Formula; Space group; Method; Average volume per atom [Å^3/atom]; measured
FeTe2; P-3m1, no. 164; rev-vdW-DF2; 23; FeTe2 (Pnnm): volume 21.44 Å³/atom (diffraction)
SrCdPF; P4/nmm, no. 129; rVV10; 21; -
CuTlAl; Fmmm, no. 69; PBEsol; 19; -
ordered MgSe0.4Te0.6; C2/m, no. 12; PET-OMAD-S (machine-learned potential); 24; -